Calculated properties

| Compound | Space group | Case | expt. | Theory | Remark | Result |
|---|---|---|---|---|---|---|
| Li₇AuN₂ | Cmmm | neutral gold vacancy, 40-atom cell | - | optB86b-vdW | doubtful: the moment doesn't fit the electron count, so bands are partly filled on this k-mesh | calculated largest gap near EF 0.558 eV; calculated highest occupied to lowest unoccupied eigenvalue gap 0.000 eV |
| Rb₂Ni₃S₄ | Fmmm | - | - | HSEsol | - | calculated largest gap near EF 2.198 eV; calculated highest occupied to lowest unoccupied eigenvalue gap 2.198 eV |
| ordered Mg₀.₅Zn₀.₅S₀.₂₅Te₀.₇₅ | Pm | neutral tellurium vacancy (site 2 of 3), 32-atom cell | - | DD-PBE0 | - | calculated largest gap near EF 2.560 eV; calculated highest occupied to lowest unoccupied eigenvalue gap 2.560 eV |
| Ga₅AlP₅Sb | Pmm2 | nitrogen-on-phosphorus substitution (site 2 of 5), 1 in 20 | - | HSE06 | - | calculated largest gap near EF 1.040 eV; calculated highest occupied to lowest unoccupied eigenvalue gap 1.040 eV |
| GeS₂ | Pc | lead-on-germanium substitution (site 1 of 6), 1 in 12 | undoped GeS2 (amorphous, glass): optical gap 3.2 eV (approximate) | WC | - | calculated largest gap near EF 1.248 eV; calculated highest occupied to lowest unoccupied eigenvalue gap 1.248 eV |
| Cs₂LiTlCl₆ | Fm3̄m | lead-on-lithium substitution, 1 in 4 | - | HSE06 | doubtful | calculated largest gap near EF 2.294 eV |
| CaZnHf₂N₄ | Cmcm | lithium-on-zinc substitution, 1 in 4 | - | PBEsol | - | calculated largest gap near EF 0.646 eV; calculated highest occupied to lowest unoccupied eigenvalue gap 0.000 eV |
| SrMgSe₂ | R3̄m | - | - | r²SCAN | - | calculated largest gap near EF 2.812 eV; calculated highest occupied to lowest unoccupied eigenvalue gap 2.812 eV |
| Zr₂Sn₃S₅Se₅ | P3m1 | neutral selenium vacancy (site 1 of 5), 45-atom cell | - | HSE06+D3(BJ) | - | calculated largest gap near EF 0.923 eV; calculated highest occupied to lowest unoccupied eigenvalue gap 0.923 eV |
| Ga₄Al₃As₇ | Imm2 | sulfur-on-arsenic substitution (site 4 of 7), 1 in 14 | - | PBEsol | - | calculated largest gap near EF 0.828 eV; calculated highest occupied to lowest unoccupied eigenvalue gap 0.000 eV |
| TlGe₃SbTe₅ | Cm | bismuth-on-tellurium substitution (site 3 of 5), 1 in 15 | - | HSE06 | - | calculated largest gap near EF 0.480 eV; calculated highest occupied to lowest unoccupied eigenvalue gap 0.000 eV |
| CaAg₂Se₂ | P3̄m1 | indium-on-calcium substitution, 1 in 6 | - | r²SCAN | - | calculated largest gap near EF 0.689 eV; calculated highest occupied to lowest unoccupied eigenvalue gap 0.000 eV |
| Sb2OSSe | C2/m | neutral Se vacancy, 30-atom cell | - | B1WC | - | calculated largest gap near EF 1.387 eV; calculated highest occupied to lowest unoccupied eigenvalue gap 1.387 eV |
| Hf₄SnS₇Se₃ | P3m1 | neutral hafnium vacancy (site 3 of 4), 45-atom cell | - | HSE06+D3(BJ) | - | calculated largest gap near EF 1.212 eV; calculated highest occupied to lowest unoccupied eigenvalue gap 1.212 eV |
| CuH6N2Br | C2/c | - | - | r²SCAN | - | calculated largest gap near EF 2.438 eV; calculated highest occupied to lowest unoccupied eigenvalue gap 2.438 eV |
| V₂MnBr₆ | C2/m | - | - | HSE06 | not the ground state | calculated largest gap near EF 3.406 eV; calculated highest occupied to lowest unoccupied eigenvalue gap 3.406 eV; largest atomic spin magnetic moment 4.664 μB |
| PbBiO2Cl | P21/m | Ge substituting for Bi, 1 in 8 | undoped PbBiO2Cl (alloy, I4/mmm): band gap 2.55 eV (optical absorption edge) | vdW-DF-cx | doubtful | calculated largest gap near EF 0.973 eV |
| MgCd3SSe3 | Pm | In substituting for Cd (site 1 of 3), 8.33% In | - | HSE06 | - | calculated largest gap near EF 1.920 eV; calculated highest occupied to lowest unoccupied eigenvalue gap 0.000 eV |
| scheelite-type LuVO₄ | - | lead-on-vanadium substitution, 1 in 4 | undoped LuVO4 (I41/amd): band gap 3.87 eV (luminescence excitation spectra) | r²SCAN+rVV10 | - | calculated largest gap near EF 2.678 eV; calculated highest occupied to lowest unoccupied eigenvalue gap 0.000 eV |
| KCrSeTe | R3m | neutral hydrogen interstitial, 28-atom cell | - | r²SCANh | - | calculated largest gap near EF 1.124 eV; calculated highest occupied to lowest unoccupied eigenvalue gap 1.124 eV; cell spin magnetic moment 20 μB; largest atomic spin magnetic moment 3.282 μB |
| SrAs₂S₄ | P1 | - | - | PBEsol | - | calculated largest gap near EF 1.131 eV; calculated highest occupied to lowest unoccupied eigenvalue gap 1.131 eV |
| hexagonal InGaO3 | P63/mmc | Gd substituting for In, 1 in 6 | undoped InGaO3 (β-Ga2O3 type, C2/m): band gap 3.3 eV (approximate) | DD-PBE0 | - | calculated largest gap near EF 4.064 eV; calculated highest occupied to lowest unoccupied eigenvalue gap 4.064 eV; cell spin magnetic moment 7 μB; largest atomic spin magnetic moment 6.928 μB |
| pseudobrookite-type Al₂TiO₅ | - | palladium-on-titanium substitution, 1 in 6 | - | HSE06 | - | calculated largest gap near EF 3.161 eV; calculated highest occupied to lowest unoccupied eigenvalue gap 3.161 eV |
| BiNbO₄ | P1̄ | strontium-on-bismuth substitution (6-fold site), 25% Sr | BiNbO4 (P-1): optical gap 3.36 eV (at an unstated temperature, by diffuse reflectance, on a polycrystal) | DD-r²SCANH | - | calculated largest gap near EF 2.503 eV; calculated highest occupied to lowest unoccupied eigenvalue gap 1.147 eV; cell spin magnetic moment 1 μB; largest atomic spin magnetic moment 0.194 μB |
| MnTiVSe₄ | P1 | cadmium-on-titanium substitution, 1 in 4 | - | HISS | - | calculated largest gap near EF 1.668 eV; calculated highest occupied to lowest unoccupied eigenvalue gap 1.668 eV; cell spin magnetic moment 0.000 μB; largest atomic spin magnetic moment 4.652 μB |
| Ba4SrAu2O8 | I4/mmm | - | - | r²SCAN+D4 | - | calculated largest gap near EF 1.583 eV; calculated highest occupied to lowest unoccupied eigenvalue gap 1.583 eV |
| MgCd2ZnO4 | C2/m | neutral Cd-on-Zn antisite, 32-atom cell | - | HSE06 | - | calculated largest gap near EF 2.036 eV; calculated highest occupied to lowest unoccupied eigenvalue gap 2.036 eV |
| Rb₂PdO₂ | Immm | - | - | DD-RSH-CAM | - | calculated largest gap near EF 4.899 eV; calculated highest occupied to lowest unoccupied eigenvalue gap 4.899 eV |
| ordered GaP₀.₂As₀.₆Sb₀.₂ | Cm | tin-on-antimony substitution, 1 in 5 | - | HSE06 | - | calculated largest gap near EF 0.729 eV; calculated highest occupied to lowest unoccupied eigenvalue gap 0.000 eV |
| ordered CuIn₀.₅Al₀.₅SSe | C2 | neutral aluminum vacancy, 32-atom cell | - | RS-DDH | doubtful: a hybrid seldom loses a moment, so this one has probably kept a false state from its start | calculated largest gap near EF 1.168 eV; calculated highest occupied to lowest unoccupied eigenvalue gap 0.000 eV; cell spin magnetic moment 0.000 μB; largest atomic spin magnetic moment 0.000 μB |
| CaMg₂PBi | P3m1 | beryllium-on-magnesium substitution (4-fold site), 1 in 18 | - | HSE06 | - | calculated largest gap near EF 1.141 eV; calculated highest occupied to lowest unoccupied eigenvalue gap 1.141 eV |
| paratellurite (TeO₂) | - | - | optical gap 3.5 eV | RS-DDH | - | calculated largest gap near EF 4.588 eV; calculated highest occupied to lowest unoccupied eigenvalue gap 4.588 eV |